First-principles data

Crystal  Space group  Case  Theory  Remark  Result  expt.
Ga2SiZr5  Cmcm  -  r2SCAN meta-GGA  -  density 6.47 g/cc; energy above the convex hull of competing phases 8 meV/atom; cohesive energy 5.53 eV/atom; density of states at the Fermi level 0.53 per eV per atom  -
B2 InLa  -  -  r2SCAN+rVV10  -  net magnetic moment μ 0.00 Bohr magnetons per atom  -
Na3P4RbTh2  P-3m1  -  r2SCAN+rVV10  -  theoretical energy band gap 1.29 eV  -
AuGeLa(10-13) surface  P6_3mc  -  DFT (PBE)  -  surface formation energy 0.95 J/m^2  -
GaN: GaN with 1 F, 1 O and 2 H added, and 1 Ga and 1 N removed, in charge state −1, structure 1f79ad  -  -  Ours   (PBEsol)  -  energy change from the start 0.07 eV  -
CrO6ScSr3  R-3c  -  r2SCAN meta-GGA  -  theoretical minimum vertical gap between the valence and conduction bands 2.83 eV  -
Ca3Mg4Si4(100) surface  Immm  -  RPBE  -  E_ads of OH (RPBE) -1.66 eV  -
IrMoPd  P-3m1  -  r2SCAN meta-GGA  -  density 14.74 g/cc; energy above the convex hull of competing phases 130 meV/atom; cohesive energy 5.74 eV/atom; density of states at the Fermi level 0.85 per eV per atom  -
Fe2GaTi  Fm-3m  -  r2SCAN meta-GGA  -  volume per atom 13.2 Å3/atom  volume = 12.54 Å³/atom (diffraction)
GaSb, doped with 10^20.1 cm⁻³ Be, grown at 700 °C with anion share 0.83  -  -  Ours   (r2SCAN)  in holes, at the solubility limit  log10 of the doping limit in cm⁻³ 20.60  -
NSr2  R-3m  no spin  r2SCAN meta-GGA  -  density 3.52 g/cc; cohesive energy 3.47 eV/atom; density of states at the Fermi level 0.291 per eV per atom  NSr2 (R-3m): density = 3.547 g/cm³ (X-ray)
I2Na4Te  R-3m  -  r2SCAN+rVV10  -  net magnetic moment μ 0.00 Bohr magnetons per atom  -